DFT results

DFT-HSE06 predicts that CdZn4S5 in P3m1 has a calculated direct band gap of 2.57 eV and a calculated band gap in the presence of spin-orbit coupling of 2.54 eV. Experimentally, CdZn4S5 (alloy, F-43m) has a band gap of 3.25 eV (film, 190 nm, optical absorption). DFT-HSE06 predicts that Ga1 Te3 Y1 in Cmc2_1, No. 36 has a calculated direct band gap of 0.99 eV and a calculated band gap in the presence of spin-orbit coupling of 0.74 eV. DFT-HSE06 gives calcite-type aluminum orthoborate in R-3c, No. 167 a calculated direct band gap of 8.07 eV. DFT-HSE06 gives Sb2 Sn2 Te5 in P-3m1, No. 164 a calculated direct band gap of 0.26 eV. DFT-HSE06 predicts that alpha-lithium aluminate in R-3m, No. 166 has a calculated direct band gap of 8.61 eV. r²SCANh predicts that Mg2GaPN4 in Pmn21 has a calculated direct band gap of 3.97 eV, a calculated band gap in the presence of spin-orbit coupling of 3.97 eV, a density of 3.91 g/cm³ and a decomposition energy (negative if stable) of 35 meV/atom. DFT-HSE06 predicts that Hg1 Mg1 Se2 in I-42d, No. 122 has a calculated direct band gap of 1.65 eV and a calculated band gap in the presence of spin-orbit coupling of 1.54 eV. DFT-r2SCAN gives Ge4 O9 Sr1 in P321, No. 150 a calculated direct band gap of 4.05 eV. DFT-HSE06 predicts that As2 Ge3 Te6 in R-3m, No. 166 has a calculated direct band gap of 0.54 eV and a calculated band gap in the presence of spin-orbit coupling of 0.29 eV. DFT-HSE06 predicts that Sc2W3O12 in Pbcn has a calculated direct band gap of 5.85 eV, a density of 4.37 g/cm³ and a decomposition energy (negative if stable) of -56 meV/atom. Measurements on Sc2W3O12 (Pbcn) find a density of 4440 kg/m³, or 4.44 g/cm³. DFT-HSE06 predicts that Ge2 I6 Mn1 in P-31m, No. 162 has a calculated direct band gap of 3.01 eV. DFT-HSE06 predicts that Be4 Cd1 Te5 in I-4m2, No. 119 has a calculated direct band gap of 2.50 eV and a calculated band gap in the presence of spin-orbit coupling of 2.23 eV. DFT-HSE06 predicts that Mo1 N4 Sc3 in C2/m, No. 12 has a calculated direct band gap of 0.84 eV. DFT-HSE06 gives SnSbSe2Cl in Pnma a calculated direct band gap of 1.56 eV and a calculated band gap in the presence of spin-orbit coupling of 1.46 eV. DFT-HSE06 predicts that Cs2Pb2Te3 in C2/c has a calculated direct band gap of 1.29 eV. DFT-HSE06 gives O6 Ti1 Zr2 in P4_2/mnm, No. 136 a calculated direct band gap of 4.29 eV.